formula; symmetry; system; functional; remark; V/N [Å^3/atom]; experimental value
In3Al3N4P2; P3m1, #156; under an applied pressure of 6 GPa; MACE-MPA-0 (machine-learned potential); -; 15.2; -
HfGe2SiO8; C2; -; PBE; -; 17.6; -
BP; P63/mmc, #194; -; optB88-vdW; -; 16.4; BP (F-43m): volume = 11.68 Å³/atom (diffraction)
InGa3AlSb5; R3m; +2% biaxial strain in the (0001) plane; PET-OMAD-S+D3(BJ) (machine-learned potential); -; 29.6; -
Sn2Pb3Se4Te; I4mm, #107; -; LDA; -; 28.0; -
Fe5Mn3 intermetallic; Im-3m, #229; -; MEAM (force field); -; 11.9; -
rock-salt SiC; Fm-3m; -; LDA; -; 8.1; SiC (24-layer polytype, R3m): volume = 10.37 Å³/atom (diffraction)
brookite TiO2; Pbca, #61; under biaxial strain of +1% in the (001) plane; GFN1-xTB (tight binding); -; 9.7; unstrained TiO2 (Pbca): volume = 10.72 Å³/atom (diffraction)
LiInO2; P41212; -; LDA; -; 13.0; -
Sc2GaAlO6 (scandium gallium aluminum oxide); Cm, #8; under uniaxial strain of -0.75% in the [100] direction; SevenNet-0 (machine-learned potential); -; 11.2; -
GeSi2N4; Pm, #6; under biaxial strain of -1.2% in the (100) plane; GFN1-xTB (tight binding); -; 11.7; -
L12 YIn3; -; -; LDA; -; 23.0; volume = 24.33 Å³/atom (diffraction)
Co2PtMn; Pmmm; -; PBEsol; not the ground state; 11.5; -
Sr3Ti2SnO9 (strontium titanium tin oxide); P4/mmm, #123; under biaxial strain of +1.5% in the (001) plane; SevenNet-l3i5 (machine-learned potential); -; 13.1; -
WMoCuAl5 intermetallic; P4/mmm, #123; under biaxial strain of -0.8% in the (001) plane; EAM (force field); -; 16.1; -
PtNiGa2 intermetallic; P4/mmm, #123; under biaxial strain of -1.2% in the (001) plane; MACE-MPA-0 (machine-learned potential); doubtful: it relaxed to a cell whose proportions differ from the given one's by over 8%; 13.8; -